Calculated properties

PBE gives ScPd (Pm-3m) a bulk modulus of 112 GPa.
LDA predicts that C11b WSi2 has a frequency of the lowest Γ-point optical mode (negative values denote imaginary frequencies) of 263.0 1/cm.
MACE-MPA-0 (machine-learned potential) gives In3GaAl2Sb6 (P-4m2) (+1% biaxial strain in the (001) plane) a frequency of the lowest Γ-point optical mode (negative values denote imaginary frequencies) of 34.94 1/cm.
rigid-ion Morse (force field) gives orthorhombic ordered Sn0.75Si0.25O2 (Cmmm) (ordering with Pmmm symmetry, 50% of pairs unlike) an energy per atom referenced to the Immm atomic arrangement of -15.40 meV atom⁻¹.
PBEsol gives MoRu (P-6m2) (-2.4% biaxial strain in the (0001) plane) an out-of-plane strain normal to (0001) of 1.435 %.
rVV10 gives tetragonal Cu1 S2 Sn1 (P4mm) (at 2 GPa) a volume per atom of 21.4 Å³ per atom.
r2SCAN predicts that cubic C1 Ga4 (P-43m) (at 4 GPa) has a cell length a of 4.226 Å, a crystal density of 6.402 g/cm³, a mean nearest-neighbour (NN) spacing of 2.022 Å, a shortest center-to-vertex distance in the Ga coordination polyhedron of 2.022 Å, a distance from Ga to its farthest first-shell neighbor of 2.022 Å and a ΔV/V0 of -4.846 %.
HSE06@PBE gives montroydite (HgO) a theoretical band gap of 2.17 eV. In experiments on it, the band gap is 2.2 eV (at an unstated temperature).
rev-vdW-DF2 predicts that monoclinic ordered Sn0.25Ge0.75Se0.5S0.5 (Pm) ((001) in-plane biaxial strain of +3%, no out-of-plane cell relaxation) has a hole conductivity effective mass (directional harmonic mean) of 0.644 mₑ, an E(ε) − E(0) of 10.53 meV atom⁻¹ and a mean in-plane stress σ∥ (positive = tensile) of 2.367 GPa.
HSE06@PBE predicts that rhombohedral Al1 In1 O3 (R32) (under uniaxial strain of +1.5% in the [1-100] direction) has a theoretical band gap of 4.07 eV.
PBE0@PBE gives monoclinic O4 S1 Zn2 (P2/c) (biaxial ε∥ = -1.5%, (001) plane) a theoretical direct band gap of 5.080 eV.
optB88-vdW gives tetragonal S1 Zr1 (P4/nmm) a volume per atom of 18.1 Å³ per atom. Experiment gives S1 Zr1 (P4/nmm) a volume of 19.88 Å³/atom (diffraction).